Computed values

Within DFT (LDA), a (100) slab of ferroelectric orthorhombic ZrO2 (t_film = 5.3 Å) is found to have a VBM depth below vacuum of 7.5 eV. Measurements on GeS (orthorhombic layered, Pnma) find an ionisation energy of 5.74 eV (XPS). A two-dimensional crystal of orthorhombic GeS (Pnma) (4-layer) was studied in DFT (LDA), where its VBM depth below vacuum equals 5.1 eV.